HoB2 in P6/mmm
functional: RPBE
volume: 12.2 Å³ per atom
experiment: volume 11.85 Å³/atom (diffraction)

B2 TiRu in Pm-3m
functional: vdW-DF3-opt2
volume: 14.3 Å³ per atom
experiment: volume 14.47 Å³/atom (diffraction)

VCl3 in R-3
functional: r2SCAN
volume: 24.7 Å³ per atom
experiment: volume 22.62 Å³/atom (diffraction)

CsCl-type ScPd
functional: HSE06
volume: 17.9 Å³ per atom
experiment: volume 17.69 Å³/atom (diffraction)